Calculated properties

[HSE] HgCu5 (No. 189): volume = 13.5 Å³ per atom
[r²SCAN] ScHfZr2N4 (No. 10): volume = 11.8 Å³ per atom
[MEAM (force field)] MnFe2Co2 (No. 42): volume = 11.5 Å³ per atom
[PBE+U] Sr3CoNbO7 (No. 41): volume = 13.9 Å³ per atom
[r²SCAN] Sc2IrRuCo4C2 (No. 139): volume = 12.1 Å³ per atom
[GGA-PBEsol] UV2 (No. 227), uniaxial strain ∥ [001]: +3%: volume = 15.7 Å³ per atom
[r²SCAN] SrMgZnF6 (No. 149), (0001) in-plane biaxial strain of +1%: volume = 14.0 Å³ per atom
[GGA-PBEsol] In3Ga4Sb3As4 (R3m), at 3 GPa: volume = 26.3 Å³ per atom
[GGA-PBEsol] AlGaTe2 (No. 129): volume = 24.3 Å³ per atom
[r²SCAN] D019 WCo3 (remark: doubtful): volume = 11.4 Å³ per atom [observed: volume 11.69 Å³/atom (diffraction)]
[r2SCAN-L] GeZrO3 (No. 160): volume = 14.4 Å³ per atom
[GGA-PBEsol] MgIn2HfO6 (No. 148), uniaxial strain ∥ [1-100]: -0.5%: volume = 12.3 Å³ per atom
[HSE] triiron boride (No. 121), (100) in-plane biaxial strain of -1.2% (remark: doubtful): volume = 10.3 Å³ per atom
[MS-PBEl] Hf4N2AsS (P-6m2): volume = 14.6 Å³ per atom
[GGA-PBEsol] CsAgC2 (No. 131): volume = 29.5 Å³ per atom
[HSE] Y2Fe2In (No. 65): volume = 20.7 Å³ per atom
[GGA-PBEsol] AgCu8 (No. 162), uniaxial strain ∥ [1-100]: +0.5%: volume = 12.0 Å³ per atom
[r²SCAN] Ti2V2Si4As3P (I4mm): volume = 14.7 Å³ per atom
[r²SCAN] V3CP (No. 63), (001) in-plane biaxial strain of +1%: volume = 11.3 Å³ per atom
[GGA-PBEsol] RbTlSc2S4 (No. 187): volume = 22.8 Å³ per atom
[PET-OMAD-S (machine-learned potential)] Sc4GaC2Pb (P-6m2): volume = 17.6 Å³ per atom
[LDA] GeSSe (No. 186): volume = 19.7 Å³ per atom
[r²SCAN] K2CuC2O6 (No. 43), 3 GPa: volume = 12.9 Å³ per atom [observed: K2CuC2O6 (Fdd2) at ambient pressure: volume 14.11 Å³/atom (diffraction)]
[r²SCAN] CoPt3GeSi3 (No. 6): volume = 14.5 Å³ per atom